Calculated properties

According to DFT (PBEsol), Pb substituting for Al in GaAlO3 in P-1 (1 in 6) has a theoretical widest DOS gap near the Fermi level E_F of 1.600 eV and a theoretical HOMO-LUMO gap of 0.000 eV. In experiments on GaAlO3 (alloy, R-3c), the band gap is 6.45 eV (film, XPS energy-loss onset).
At the PET-OMat-S (machine-learned potential) level, AlAsGa2N2 in Pm, No. 6 shows a bulk modulus K of 86 GPa.
At the DFT (PBEsol) level, intermetallic CoAl2 in I4/mmm, No. 139 shows a c13 of 117.9 GPa, a c33 of 209.8 GPa, a c44 of 148.1 GPa and a Poisson's ratio from the Hill-averaged bulk and shear moduli of 0.296.
At the DFT-LDA level, a neutral strontium vacancy (8-fold site) in Sr2SnS4 (strontium tin sulfide) in Ama2, No. 40 (28-atom cell) (remark: doubtful: the moment doesn't fit the electron count, so bands are partly filled on this k-mesh) shows a M_tot per cell of 1.505 Bohr magnetons and a maximum site-projected spin moment of 0.182 Bohr magnetons.
According to r2SCAN meta-GGA, ThSi2-type barium digermanide (remark: doubtful: it includes the strain energy of another functional's geometry) has an enthalpy of formation of -0.56 eV/atom.
According to DFT (PBEsol), cadmium replacing indium in L12 Ag3In (1 in 8) has a substitution energy of -0.08 eV.
According to PW91, a (001)-cut slab of intermetallic HfNi (about 10 Å thick) has an electron work function of 4.06 eV.
At the r2SCAN meta-GGA level, AsIn3PSb in Cm, No. 8 shows a length of lattice vector a of 14.51 Å, a unit-cell edge length b of 4.376 Å, a unit-cell edge length c of 6.180 Å, a ρ of 5.352 g/cm³, a mean nearest-neighbour distance of 2.622 Å and a β angle of the conventional unit cell of 115.2 °.
At the DFT (PBE) level, a neutral gallium-on-aluminum antisite defect in AlAsGaSb in R3m, No. 160 (28-atom cell) shows an average displacement of first-nearest-neighbor atoms away from the defect site of 0.011 Å and a largest displacement of a host atom of 0.019 Å.
At the r2SCAN meta-GGA level, N substituting for O (1-fold site) in Zn4SnSiO8 in F-43m (1 in 32) shows a substitution energy of 4.82 eV.
According to DFT (PBEsol), AsGa3Sb2(100) in I-4m2, No. 119 (8.4 Å film) has a mean nearest-neighbour distance of 2.544 Å, a film thickness measured between the outermost atomic centers of 7.007 Å and a minimum interatomic distance of 2.428 Å.
At the DFT (PBEsol) level, Nb8CN5 in C222 (remark: doubtful: it includes the strain energy of another functional's geometry) shows an enthalpy of formation of -1.10 eV/atom.